Computed values

Task: estimate the revPBE result for orthorhombic aluminium tungstate.
Answer: lattice constant a 12.965 Å, lattice constant b 9.239 Å and lattice constant c 9.316 Å

In experiments on Fe3C (Pnma), a = 5.085, b = 6.736, c = 4.514 Å (20 K, diffraction, on the paper's own axes).
Task: estimate the optB88-vdW result for cementite (Fe3C) (Pnma).
Answer: lattice constant a 5.015 Å, lattice constant b 6.716 Å and lattice constant c 4.477 Å

Experiment gives ZrSi (Pnma) a = 6.993, b = 3.784, c = 5.3 Å (powder, Debye-Scherrer XRD, on the paper's own axes).
Q: What does HSE06+D3 give for alpha-zirconium monosilicide (Pnma, no. 62)?
A: The lattice constant a is 6.864 Å, the lattice constant b is 3.736 Å and the lattice constant c is 5.222 Å.

When As2 Eu1 In2 (P63/mmc) is measured, a = 4.207, c = 17.889 Å (single crystal, single-crystal X-ray diffraction).
Task: estimate the HSEsol result for As2 Eu1 In2 (P63/mmc, no. 194).
Answer: lattice constant a 4.195 Å and lattice constant c 17.783 Å

In experiments on NiB (Cmcm), a = 2.925, b = 7.396, c = 2.966 Å (diffraction, on the paper's own axes).
Task: estimate the vdW-DF3-opt2 result for NiB (Cmcm).
Answer: lattice constant a 2.936 Å, lattice constant b 7.332 Å and lattice constant c 2.972 Å

Experimentally, HfNiSn (F-43m) has a = 6.084 Å (diffraction).
Q: What does AM05 give for half-Heusler hafnium nickel stannide (F-43m, no. 216)?
A: The lattice constant a is 6.033 Å.

Experimentally, BaSm2CuO5 (Pnma) has a = 12.405, b = 5.744, c = 7.283 Å (diffraction, on the paper's own axes).
Q: What does HSEsol give for green phase BaSm2CuO5?
A: The lattice constant a is 12.248 Å, the lattice constant b is 5.696 Å and the lattice constant c is 7.216 Å.

Experiment gives LuH2 (Fm-3m) a = 5.033 Å (fluorite type).
Q: What does r²SCAN+rVV10 give for cubic lutetium dihydride?
A: The lattice constant a is 4.976 Å.

In experiments on NbRh3 (Pm-3m), a = 3.857 Å (diffraction).
Task: estimate the B3LYP result for L12 NbRh3.
Answer: lattice constant a 3.903 Å

Measurements on UO (Fm-3m) find a = 4.92 Å (NaCl type, 298 K).
Q: What does vdW-DF-cx give for UO (Fm-3m)?
A: The lattice constant a is 4.811 Å.

As measured, KCl (Fm-3m) has a = 6.292 Å (calibration standard).
Task: estimate the PBE+D3 result for B1 muriate of potash.
Answer: lattice constant a 6.264 Å

Q: What does r²SCANh give for Heusler Pd2HfGa?
A: The lattice constant a is 6.366 Å.

When LiSrAlF6 (P-31c) is measured, a = 5.084, c = 10.21 Å (LiCaAlF6 type).
Task: estimate the r²SCAN+D4 result for colquiriite-type lithium strontium aluminum fluoride.
Answer: lattice constant a 5.047 Å and lattice constant c 10.269 Å

In the lab, KClO4 (Pnma) shows a = 8.82 Å (oP24, on the paper's own axes).
Q: What does r²SCAN+D4 give for potassium chlorate(VII) (Pnma, no. 62)?
A: The lattice constant a is 8.725 Å, the lattice constant b is 5.592 Å and the lattice constant c is 7.184 Å.

When TiB2 (P6/mmm) is measured, a = 3.028 Å (hexagonal).
Task: estimate the optB86b-vdW result for AlB2-type titanium diboride (P6/mmm, no. 191).
Answer: lattice constant a 3.027 Å and lattice constant c 3.215 Å

In the lab, CaH2 (Pnma) shows a = 5.995, b = 3.598, c = 6.806 Å (293 K, diffraction, on the paper's own axes).
Q: What does vdW-DF3-opt2 give for cotunnite-type calcium dihydride?
A: The lattice constant a is 5.832 Å, the lattice constant b is 3.529 Å and the lattice constant c is 6.717 Å.

Measurements on PbAlO(BO3) (Pnma) find a = 6.921, b = 5.713, c = 8.021 Å (295 K, powder neutron diffraction, on the paper's own axes).
Task: estimate the AM05 result for mullite-type PbAlO(BO3).
Answer: lattice constant a 7.103 Å, lattice constant b 5.774 Å and lattice constant c 8.022 Å

Experimentally, BaGd2CuO5 (Pnma) has a = 12.321, b = 5.724, c = 7.226 Å (diffraction, on the paper's own axes).
Q: What does HSEsol give for Gd-211 (Pnma, no. 62)?
A: The lattice constant a is 12.174 Å, the lattice constant b is 5.660 Å and the lattice constant c is 7.160 Å.

Experiment gives Hf2SnC (P63/mmc) a = 3.32, c = 14.388 Å.
Q: What does revPBE give for hafnium tin carbide MAX phase?
A: The lattice constant a is 3.353 Å and the lattice constant c is 14.628 Å.

In experiments on ThO2 (Fm-3m), a = 5.6 Å.
Q: What does GGA-PBE give for thorianite (thorium oxide)?
A: The lattice constant a is 5.616 Å.

In the lab, MgBr2 (P-3m1) shows a = 3.822, c = 6.269 Å (hexagonal).
Q: What does OFR2 give for magnesium dibromide (P-3m1, no. 164)?
A: The lattice constant a is 3.798 Å and the lattice constant c is 6.334 Å.

Measurements on CaSe (Fm-3m) find a = 5.92 Å (cF8).
Task: estimate the rev-vdW-DF2 result for B1 calcium monoselenide.
Answer: lattice constant a 5.903 Å

Experimentally, LiZnP (F-43m) has a = 5.76 Å.
Q: What does HSEsol give for LiZnP (F-43m)?
A: The lattice constant a is 5.679 Å.

Measurements on PdTe2 (P-3m1) find a = 4.037, c = 5.126 Å (Cd(OH)2 type, 293 K, X-ray powder diffraction).
Task: estimate the HSE06+D3 result for merenskyite (palladium ditelluride).
Answer: lattice constant a 4.001 Å and lattice constant c 4.916 Å

Experiment gives BiVO4 (I41/a) a = 5.147, c = 11.722 Å (tetragonal scheelite type).
Q: What does vdW-DF3-opt2 give for tetragonal scheelite bismuth orthovanadate (I41/a, no. 88)?
A: The lattice constant a is 5.133 Å and the lattice constant c is 11.657 Å.

Experimentally, Zn2SiO4 (R-3) has a = 13.96, c = 9.34 Å (willemite).
Task: estimate the HSE06 hybrid DFT result for Zn2SiO4 (R-3).
Answer: lattice constant a 13.986 Å and lattice constant c 9.322 Å

Experiment gives Re (P63/mmc) a = 2.76 Å (hexagonal).
Q: What does GGA-PBE give for hcp Re (P63/mmc)?
A: The lattice constant a is 2.775 Å and the lattice constant c is 4.484 Å.

As measured, BaSO4 (Pnma) has a = 8.879, b = 5.454, c = 7.154 Å (diffraction, on the paper's own axes).
Q: What does HSE06+D3 give for BaSO4 (Pnma)?
A: The lattice constant a is 8.810 Å, the lattice constant b is 5.424 Å and the lattice constant c is 7.108 Å.

Q: What does optB88-vdW give for Eu1 K2 Se5 Si1 (P21/c, no. 14)?
A: The lattice constant a is 11.704 Å, the lattice constant b is 9.831 Å, the lattice constant c is 8.851 Å and the cell angle β is 90.61 degrees.

In experiments on Cu2ZnGeSe4 (I-42m), a = 5.61, c = 11.047 Å (stannite, 300 K).
Task: estimate the BLYP result for stannite Cu2ZnGeSe4 (I-42m).
Answer: lattice constant a 5.780 Å and lattice constant c 11.568 Å

In experiments on HoRh2 (Fd-3m), a = 7.426 Å (C15 Cu2Mg type).
Q: What does r²SCAN0 give for cubic Laves phase HoRh2?
A: The lattice constant a is 7.408 Å.

Experimentally, Zn2PN3 (Cmc21) has a = 9.378, b = 5.477, c = 4.924 Å (powder X-ray diffraction, on the paper's own axes).
Task: estimate the r²SCAN+D3 result for Zn2PN3 (Cmc21).
Answer: lattice constant a 9.294 Å, lattice constant b 5.427 Å and lattice constant c 4.913 Å